Crystal  Symmetry  System  Method  Theoretical band gap [eV]  measured
orthorhombic Zr4N4At3Br  Fmm2, orthorhombic  -  HSE06+D3(BJ)  1.66  -
tetragonal CoRhSi4  I422, tetragonal  -  hybrid DFT (HSE06)  0.00  -
tetragonal Cd4SrO5  I4/m, tetragonal  -  hybrid DFT (HSE06)  1.64  -
RbK2InCl4  P2/m  -0.75% biaxial strain in the (001) plane  hybrid DFT (HSE06)  4.31  -
AlNbO4  Cmmm  -1% biaxial strain in the (100) plane  hybrid DFT (HSE06)  2.99  -
cubic Zr2MoAu  Fm-3m, cubic  -  r²SCAN+SOC  0.00  -
IBrCl2  P-1  at 8 GPa  r²SCAN+D3(BJ)  1.19  -
orthorhombic ZnGa2O4  Cmcm, orthorhombic  -  DFT (r2SCAN)  2.58  -
orthorhombic Pd3Pt3Cu2  Immm, orthorhombic  -  DFT-PBEsol  0.00  -
monoclinic Ge4Si  C2/m, monoclinic  -  hybrid DFT (HSE06)  0.98  Ge0.8Si0.2 (alloy, Fd-3m): band gap = 0.86 eV (single crystal)
CsLiAu2F8  Imm2  -  DFT-PBEsol  2.09  -
rhombohedral MgGeN2  R3m, rhombohedral  +1% uniaxial strain along [0001], other dimensions held  DFT (r2SCAN)  0.58  MgGeN2 (Pna21): band gap = 4.28 eV (film, optical transmittance)
MnFeZnAl3  I4/mmm  -  PBEsol+DMFT  0.00  -
Rb2PdS2  Immm  -  rMGGAC  1.61  -
monoclinic PtCl3I  C2/m, monoclinic  +1.2% biaxial strain in the (001) plane  DFT (LDA)  0.23  -
rhombohedral Ca2TeI2  R-3m, rhombohedral  on the lattice of Sr2TeI2  PBE0+SOC  4.06  -
tetragonal ZnY2  P4/mmm, tetragonal  -  HSEsol+SOC  0.00  -
orthorhombic RbTe  Pbam, orthorhombic  -  HISS+SOC  1.83  -
cubic Ca4Co  Pm-3m, cubic  -  HISS  0.00  -
cubic MgHfPdIn  F-43m, cubic  -  hybrid DFT (HSE06)  0.00  -
monoclinic Zn4SSeTe2  Cm, monoclinic  +1.5% uniaxial strain along [010]  hybrid DFT (HSE06)  1.30  -
tetragonal Rb2HfBrI5  I4mm, tetragonal  on the lattice of Cs2HfBrI5  DD-r²SCANH+SOC  4.02  -
Mg5CdS6  Cm  -  hybrid DFT (HSE06)  3.97  -
HgZn3STe3  P3m1  +0.8% biaxial strain in the (10-10) plane  DFT-PBEsol  0.00  -
trigonal In5GaSe3S3  P3m1, trigonal  -  rMGGAC  1.61  -
Ba2Ga2O5  C2/m  -  DD-RSH-CAM  5.98  -
tetragonal SrVNiAs2  I-4m2, tetragonal  -  DFT (r2SCAN)  0.00  -
trigonal Al4P2AsSb  P3m1, trigonal  -  hybrid DFT (HSE06)  1.09  -
tetragonal MgAg2SiS4  I-42m, tetragonal  -  hybrid DFT (HSE06)  2.63  -
Zn4SeTe3  P3m1  -  hybrid DFT (HSE06)  1.55  -
trigonal GeS2  P3121, trigonal  -  B1WC  3.01  GeS2 (phase not stated): band gap = 3.4 eV
monoclinic Ga2Al4N3As3  Cm, monoclinic  -0.8% uniaxial strain along [100]  DFT (r2SCAN)  0.00  -